Calculated properties

Experimentally, Sn3O4 (P21/c) has a band gap of 2.46 eV (powder, nanostructure, UV-vis diffuse reflectance). Sn3O4 (tritin tetroxide) in P21/c (+1.2% biaxial strain in the (100) plane) was studied in Hartree-Fock, where its computed energy gap equals 7.9 eV.
Ga3NPSb in P3m1 was studied in DFT (r2SCAN), where its ΔHf equals -0.1 eV/atom.
Within MS-PBEl, PtNb3N in Pmmm (remark: doubtful: it includes the strain energy of another functional's geometry) is found to have a ΔHf of -0.6 eV/atom.
Br (bromine) in Fmmm (at 2 GPa) was studied in rev-vdW-DF2, where its lowest optical phonon frequency at Γ (imaginary shown as negative) equals 40.70 cm^-1.
Within SCAN+rVV10, Zr2ZnAl3 in R-3m is found to have an electronic density of states near the Fermi level (within about 0.2 eV) of 0.495 states/eV per atom.
ordered CdSe0.25Te0.75 in Pm (-1.5% biaxial strain in the (001) plane) was studied in TPSSh, where its computed energy gap equals 1.2 eV.
Within DFT (LDA), AuY3Mg3Si2 in P-62m is found to have an electronic density of states near the Fermi level (within about 0.2 eV) of 0.288 states/eV per atom.
SnKSe2S in P-1 was studied in hybrid DFT (HSE06) (remark: doubtful: it relaxed to a cell whose proportions differ from the given one's by over 8%), where its volume per atom equals 32 Å³/atom.
TiHf2S6 in P-3m1 (+2% biaxial strain in the (0001) plane) was studied in MACE-MPA-0+D3(BJ) (machine-learned potential), where its volume per atom equals 21 Å³/atom.
Al2Ga3P3Sb2 in Imm2 (-3% biaxial strain in the (001) plane) was studied in DFT (PBEsol), where its E(ε) − E(0) equals 15.41 meV per atom and its mean in-plane normal stress in the tension-positive convention equals -3.670 GPa.
Within GW (G0W0@r2SCAN), Si2CN4 in Aea2 (+0.75% shear strain between [001] and [100]) is found to have a computed smallest valence-to-conduction band gap at the same k-point of 6.858 eV.
Within DFT (PBEsol), CuAlW2O8 in C2/c is found to have a K0 of 176 GPa.
In5As4Sb in I-4m2 was studied in WC, where its lowest optical phonon frequency at Γ (imaginary shown as negative) equals 34.00 cm^-1.
Within MACE-MPA-0 (machine-learned potential), Al3Ga2P3As2 in R3m (-1% biaxial strain in the (0001) plane) is found to have a volume per atom of 22 Å³/atom.
Within DFT (r2SCAN), Zn2CdMgS3Se in Cm is found to have a ΔHf of -1.1 eV/atom.
Bi2In4Ca in C2/m was studied in DFT (r2SCAN), where its K0 equals 35 GPa.